Computed values

compound	space group	experiment	theory	result
strontium nickel fluoride Sr2NiF8	C2/m	-	r2SCAN+U	mean electron mass 7.50 m_e
CaFeP4O12	C2/c	-	r2SCAN+U	mean Bader basin volume (Ca) 11.8 Å³; mean Bader basin volume (Fe) 9.6 Å³; mean Bader basin volume (P) 2.9 Å³; mean Bader basin volume (O) 16.4 Å³
antiperovskite AlCe3N	-	-	r2SCAN	states at the Fermi level per eV per atom of its element (Ce 5d) 0.42; states at the Fermi level per eV per atom of its element (Ce 4f) 1.41; states at the Fermi level per eV per atom of its element (Al 3p) 0.20; states at the Fermi level per eV per atom of its element (N 2p) 0.011
sodium praseodymium terbium telluride Na3PrTb2Te6	C2/m	-	r2SCAN+rVV10	mean electron mass 0.45 m_e
C18H20Cl6N2O2Pt	P-1	-	r2SCAN+rVV10	mean Bader basin volume (N) 14.1 Å³; mean Bader basin volume (H) 4.8 Å³; mean Bader basin volume (Pt) 14.2 Å³; mean Bader basin volume (C) 10.3 Å³; mean Bader basin volume (O) 19.4 Å³; mean Bader basin volume (Cl) 29.7 Å³
ruthenium iridium oxide RuIrO4	Cmmm	-	HSE06	calculated band gap 0.26 eV
Lu2Te4O11	C2/c	-	r2SCAN	energy of formation -1.97 eV/atom
La6Sb3Se2S	C2/m	-	r2SCAN+rVV10	shear modulus 36.9 GPa; Young's modulus 93.5 GPa; Poisson ratio 0.27; density 6.22 g/cm³; hydrostatic bulk modulus 66.6 GPa; universal anisotropy index 1.8
intermetallic Pt5Sn2	P4/mmm	-	r2SCAN	width of hyperbolic range 0.00 eV; mean interband ε2 from 800 to 2500 nm 46
MoCs2O2F4	Cmc21	-	r2SCAN	energy above hull 0.0 meV/atom; cohesive energy 4.61 eV/atom; density 4.56 g/cm³
MnAuSn	F-43m	saturation moment per atom = 1.267 μB (saturation magnetisation)	r2SCAN	net moment 1.40 μB/atom
intermetallic Sr6In5	Immm	-	r2SCAN	mean Bader basin volume (Sr) 24.0 Å³; mean Bader basin volume (In) 51.2 Å³
intermetallic TiCoRuZn	P4mm	-	r2SCAN	elastic constant (C11) 297 GPa; elastic constant (C12) 120 GPa; elastic constant (C13) 127 GPa; elastic constant (C33) 271 GPa; elastic constant (C44) 86.5 GPa; elastic constant (C66) 123 GPa
LaScAl6	P-6m2	-	r2SCAN	interband ε2 (3 eV) 18; interband ε2 (5 eV) 9.2
Fr3Rb2AtO6	C2/m	-	r2SCAN shifted to the HSE06 gap	calculated onset above band gap 0.48 eV; onset of direct absorption at 10 per μm 3.38 eV; direct absorption at 589 nm 0.00 per μm; efficiency of an ideal solar cell 0.5 μm thick by direct absorption 6.2 %
aubertite (CuAl(SO4)2Cl·14H2O)	-	-	r2SCAN+U+rVV10	Curie Weiss temperature -0.050 K